PBEsol gives Ge1 Hf1 O4 [#113] a density of 8.018 g/cm³, a mean distance to the nearest neighbour of 1.934 Å, a lattice constant a of 4.614 Å, a lattice constant c of 6.130 Å and a mean distance from the Hf site to its 6 nearest neighbours of 2.063 Å.
LDA predicts that Ta3CN2 [R32] has a density of 15.09 g/cm³, a mean distance to the nearest neighbour of 2.216 Å, a lattice constant a of 5.100 Å, a lattice constant c of 8.542 Å and a mean distance from the Ta site to its 6 nearest neighbours of 2.217 Å.
rVV10 gives Hf2S3Te [P3m1] a density of 6.574 g/cm³, a mean distance to the nearest neighbour of 2.644 Å, a lattice constant a of 3.631 Å, a lattice constant c of 12.85 Å and a mean distance from the Hf site to its 6 nearest neighbours of 2.679 Å.
PBE gives Ge1 Hf1 Se8 Si1 Zr1 [#82] a density of 6.046 g/cm³, a mean distance to the nearest neighbour of 2.474 Å, a lattice constant a of 6.268 Å, a lattice constant c of 14.01 Å and a mean distance from the Se site to its first shell of neighbours of 2.423 Å.
PBEsol predicts that Al4SbAs3 [P-43m] (-0.75% biaxial strain in the (001) plane) has a density of 3.889 g/cm³, a mean distance to the nearest neighbour of 2.493 Å, a shortest distance from As to its first shell of neighbours of 2.477 Å, a longest distance from As to its first shell of neighbours of 2.478 Å and a strain normal to the (001) plane of 0.751 %.
r2SCAN gives strontium zirconium selenide (SrZrSe₃) [#194] a density of 4.941 g/cm³, a mean distance to the nearest neighbour of 2.851 Å, a lattice constant a of 7.095 Å, a lattice constant c of 6.410 Å and a mean distance from the Sr site to its 12 nearest neighbours of 3.651 Å.
PBEsol gives Fe2 Mn1 Ni2 Pt3 [#47] (remark: not the ground state) a density of 13.98 g/cm³, a mean distance to the nearest neighbour of 2.617 Å, a lattice constant a of 3.745 Å, a lattice constant b of 3.759 Å, a lattice constant c of 7.332 Å and a mean distance from the Mn site to its 12 nearest neighbours of 2.628 Å.
PBEsol gives cubic perovskite calcium stannate a density of 5.259 g/cm³, a mean distance to the nearest neighbour of 2.180 Å, a lattice constant a of 4.027 Å and a mean distance from the Ca site to its 12 nearest neighbours of 2.847 Å. As measured, it has a = 3.8 Å (diffraction). As measured, CaSnO3 (perovskite type, Pnma) has a density of 5.572 g/cm³ (X-ray cell volume).
PBE predicts that Pd2 Pt1 Si4 W1 [#6] has a density of 9.666 g/cm³, a mean distance to the nearest neighbour of 2.490 Å, a lattice constant a of 5.746 Å, a lattice constant b of 3.274 Å, a lattice constant c of 6.430 Å and a β of the conventional cell of 90.45 °.
PBE gives PtNiSn2 [P-3m1] a density of 10.62 g/cm³, a mean distance to the nearest neighbour of 2.655 Å, a lattice constant a of 4.094 Å, a lattice constant c of 5.289 Å and a mean distance from the Pt site to its 8 nearest neighbours of 2.727 Å.
PBE gives La2 Lu1 O6 Sc1 [#123] a density of 6.885 g/cm³, a mean distance to the nearest neighbour of 2.225 Å, a lattice constant a of 4.158 Å, a lattice constant c of 8.282 Å and a mean distance from the Lu site to its 6 nearest neighbours of 2.094 Å.
PBE+D3(BJ) predicts that S1 Sb1 Sc1 Te2 [#160] has a density of 5.692 g/cm³, a mean distance to the nearest neighbour of 2.810 Å, a lattice constant a of 3.997 Å, a lattice constant c of 28.71 Å and a mean distance from the Sc site to its 6 nearest neighbours of 2.773 Å.